DFT (LDA) predicts that Pb2CdSnTe4 in P4mm has a density of states within about 0.2 eV of the Fermi level of 0.172 states/eV per atom.
BEEF-vdW predicts that Al2Co in Cmcm, #63 has a density of states within about 0.2 eV of the Fermi level of 0.466 states/eV per atom.
DFT-PBEsol predicts that Mg2NiCu3 in R-3m has a density of states within about 0.2 eV of the Fermi level of 0.357 states/eV per atom, a shear modulus (Hill average) of 53.68 GPa, a Young's modulus (Hill average) of 139.1 GPa, an elastic constant C11 of 190.5 GPa, an elastic constant C12 of 79.08 GPa and an elastic constant C13 of 70.42 GPa.
DFT-HSE06 predicts that Al3CuLu2 in Cm, #8 has a density of states within about 0.2 eV of the Fermi level of 0.488 states/eV per atom, a shear modulus (Hill average) of 54.49 GPa, a Young's modulus (Hill average) of 134.0 GPa, a Poisson's ratio (Hill average) of 0.230, a longitudinal speed of sound in a polycrystal of 4.702 km/s and a transverse speed of sound in a polycrystal of 2.786 km/s.
MS-PBEl gives MgNi2Si2Y in P-3m1, #164 a density of states within about 0.2 eV of the Fermi level of 0.474 states/eV per atom.
DFT-PBEsol predicts that MgVN2 in R-3m has a density of states within about 0.2 eV of the Fermi level of 0.592 states/eV per atom, a mean Fermi velocity of 2.919 10⁵ m/s, a shear modulus (Hill average) of 170.9 GPa, a Young's modulus (Hill average) of 413.5 GPa, an elastic constant C11 of 489.6 GPa and an elastic constant C12 of 109.1 GPa.
DFT (LDA) predicts that hcp Al in P63/mmc has a density of states within about 0.2 eV of the Fermi level of 0.406 states/eV per atom and a mean Fermi velocity of 15.19 10⁵ m/s.
DFT-HSE06 predicts that AsB4N3 in P3m1, #156 (ε_biax = +2.4% in the (0001) plane, all other strains zero) has a density of states within about 0.2 eV of the Fermi level of 0.064 states/eV per atom.
MS1 predicts that InZr3 in P63/mmc, #194 has a density of states within about 0.2 eV of the Fermi level of 0.904 states/eV per atom.
vdW-DF-cx gives Au2Mn in I4/mmm, #139 a density of states within about 0.2 eV of the Fermi level of 0.306 states/eV per atom, a mean Fermi velocity of 8.247 10⁵ m/s, a spin polarisation near the Fermi level of -2.85 % and a largest spin moment on one atom of 3.838 μB. Experimentally, it has an ordered moment of 3.6 μB (powder, for Mn, 0 K, neutron diffraction).
rSCAN predicts that CdI2-type HfTe2 (pressurized to 0.5 GPa) has a density of states within about 0.2 eV of the Fermi level of 0.179 states/eV per atom and a mean Fermi velocity of 3.806 10⁵ m/s.
WC predicts that As2Co2Sr in I4/mmm, #139 has a density of states within about 0.2 eV of the Fermi level of 0.628 states/eV per atom, a spin polarisation near the Fermi level of 19.60 % and a largest spin moment on one atom of 0.534 μB.